Computed values

Task: estimate the HSE06@PBE result for tetragonal Hf₂LiO₆Y (space group P4/mmm, no. 123).
Answer: calculated direct band gap 4.809 eV

Q: What does WC give for sinoite (disilicon dinitride oxide) (uniaxially strained by +2% along [100])?
A: The calculated direct band gap is 4.927 eV.

Q: What does r2SCAN+rVV10 give for orthorhombic ordered Sn₂.₂₅Si₀.₇₅O₄ (space group C222, no. 21) ((001) in-plane biaxial strain of +1.5%)?
A: The calculated direct band gap is 1.772 eV.

Task: estimate the HSE06 result for sulvanite-type copper tantalum selenide.
Answer: calculated direct band gap 2.850 eV

Task: estimate the HSE06@PBE result for monoclinic ordered Sn₀.₅Ge₀.₂₅Si₀.₂₅O₂ (space group Pm, no. 6) ((001) in-plane biaxial strain of +0.5%).
Answer: calculated direct band gap 2.880 eV

Task: estimate the rVV10 result for h-BN (space group P63/mmc) (+0.75% uniaxial strain along [1-100]).
Answer: calculated direct band gap 3.557 eV
Experimentally, BN (hexagonal (h-BN), P63/mmc) has a smallest direct gap of 6.45 eV (film, doped, 300 K, photocurrent excitation spectroscopy).

Task: estimate the optB88-vdW result for rhombohedral ordered Sc₀.₅Al₀.₅N (space group R3̄m, no. 166) (uniaxially strained by +3% along [112̄0]).
Answer: calculated direct band gap 2.572 eV

Task: estimate the LDA result for an atomically thin sheet of ordered W₀.₅Mo₀.₅O₃ (-1% equibiaxial in-plane strain) (remark: doubtful: the gap is so narrow that the bands may be crossed or inverted).
Answer: calculated direct band gap 0.933 eV